{"compound": "NaRhSnZr", "space_group": "F-43m, No. 216", "method": "HSE06 hybrid DFT", "unit cell dimension a [Å]": 6.588, "ρ_calc [g/cc]": 7.802, "mean distance to the closest neighbouring atom [Å]": 2.853, "mean Na–neighbor distance (8 nearest neighbors) [Å]": 2.853}
{"compound": "ordered ZnZr0.5Ti0.5O3", "space_group": "R3, No. 146", "method": "SevenNet-l3i5+D3(BJ) (machine-learned potential)", "wavenumber of the lowest-lying optical phonon at the Brillouin zone centre (negative if imaginary) [cm-1]": 97.94}
{"compound": "Ba2CdO6W", "space_group": "I4/m, No. 87", "method": "DFT-LDA", "Hill-averaged shear modulus GH [GPa]": 43.52, "Young's modulus (Voigt–Reuss–Hill average) [GPa]": 118.8, "C11 [GPa]": 222.1, "C12 [GPa]": 98.78, "C13 [GPa]": 112.2}
{"compound": "ordered Ga0.75Al0.25P0.5Sb0.5", "space_group": "Pmm2, No. 25", "method": "DFT-LDA", "remark": "without LO-TO splitting", "maximum zone-center phonon frequency (no LO-TO splitting) [cm-1]": 398}
{"compound": "AuPd2V", "space_group": "P4/mmm, No. 123", "system": "with the lattice vectors of VPd2Cu", "method": "LAK", "DOS within ~0.2 eV of EF [states/eV per atom]": 0.787, "⟨vF⟩ [10⁵ m/s]": 3.932}
{"compound": "ordered Sn0.4Si0.1Ge0.5", "space_group": "Cm, No. 8", "method": "DFT-LDA", "remark": "doubtful: it includes the strain energy of another functional's geometry", "alloy formation enthalpy from the C2/m parent compounds Sn2Si3 and Sn2Ge3 [meV/atom]": 4.785}
{"compound": "SiSnSrZn2", "space_group": "I4mm, No. 107", "system": "with the lattice vectors of SrZn2GaSi", "method": "OFR2", "DOS within ~0.2 eV of EF [states/eV per atom]": 0.237}
{"compound": "Cd2GeSiAs3P", "space_group": "P1", "method": "DFT (PBEsol)", "hole eff. mass (directional harmonic avg.) [m₀]": 0.091, "Hill-averaged shear modulus GH [GPa]": 32.32, "Young's modulus (Voigt–Reuss–Hill average) [GPa]": 83.53, "maximum phonon frequency at Γ (simulation cell) [cm-1]": 435.7, "alloy formation enthalpy from the I-4 parent compounds Cd2GeSiP4 and Cd2GeSiAs4 [meV/atom]": 2.471, "Poisson's ratio (Hill)": 0.292}
{"compound": "CsLi2TaS4", "space_group": "I-42m", "method": "PET-MAD-S 1.6 (machine-learned potential)", "average volume per atom [Å³ per atom]": 26.5}
{"compound": "AlGaSSe2", "space_group": "Cc, No. 9", "system": "under biaxial strain of -4.5% in the (001) plane, other dimensions fixed", "method": "PBE0-1/3", "calculated VBM–CBM gap [eV]": 4.42}
{"compound": "SnSi3", "space_group": "R-3m", "system": "+3% biaxial strain in the (0001) plane", "method": "r2SCAN meta-GGA", "calculated VBM–CBM gap [eV]": 0.20}
{"compound": "Ag2I4Te", "space_group": "I4/m, No. 87", "system": "+1.6% equibiaxial strain in (100)", "method": "MACE-MPA-0 (machine-learned potential)", "average volume per atom [Å³ per atom]": 41.6}
{"compound": "Cd2GaBiO6", "space_group": "R3", "method": "MS1", "conduction-band effective mass [m₀]": 0.13}
{"compound": "hexagonal Gd2O2S", "space_group": "P-3m1", "method": "RS-DDH", "calculated VBM–CBM gap [eV]": 4.21, "expt.": "optical gap 4.6 eV (roughly, at an unstated temperature)"}
{"compound": "ordered In0.5Ga0.25Al0.25As", "space_group": "Cm, No. 8", "method": "DFT-LDA", "remark": "doubtful: it includes the strain energy of another functional's geometry", "enthalpy of formation [eV/atom]": -0.26}
{"compound": "Ba6S5Te", "space_group": "C2/m", "system": "+6.75% shear strain between [001] and [010]", "method": "GLLB-SC", "calculated VBM–CBM gap [eV]": 3.90}
{"compound": "Al5As5In2Sb2", "space_group": "R3m, No. 160", "method": "PET-MAD-S 1.6 (machine-learned potential)", "Hill-averaged shear modulus GH [GPa]": 30.59, "Young's modulus (Voigt–Reuss–Hill average) [GPa]": 78.21, "C11 [GPa]": 105.3, "C12 [GPa]": 38.39, "C13 [GPa]": 31.24, "C33 [GPa]": 117.3}
{"compound": "AgIn2PSe2", "space_group": "I-4m2", "system": "+0.5% biaxial strain in the (001) plane", "method": "r2SCAN meta-GGA", "calculated VBM–CBM gap [eV]": 0.32}
{"compound": "Cl6Cu2Sn", "space_group": "R3, No. 146", "method": "rVV10", "C13 [GPa]": 9.18, "C33 [GPa]": 30.37, "C44 [GPa]": 4.95, "Poisson's ratio (Hill)": 0.322}
{"compound": "Y2SbSe", "space_group": "R-3m", "system": "on the lattice of Sc2SbSe", "method": "DFT (PBEsol)", "remark": "without LO-TO splitting", "maximum zone-center phonon frequency (no LO-TO splitting) [cm-1]": 257}
{"compound": "PSn2Ti3Zr3", "space_group": "P-62m, No. 189", "method": "BEEF-vdW", "average volume per atom [Å³ per atom]": 19.5}
{"compound": "HSnTi3", "space_group": "Pm-3m, No. 221", "method": "BEEF-vdW", "average volume per atom [Å³ per atom]": 14.6}
{"compound": "CNTi3V", "space_group": "Imm2, No. 44", "method": "DFT-LDA", "average volume per atom [Å³ per atom]": 12.0}
{"compound": "GeO8Zr3", "space_group": "I-42m, No. 121", "method": "HSE06 hybrid DFT", "calculated lowest direct bandgap [eV]": 5.924}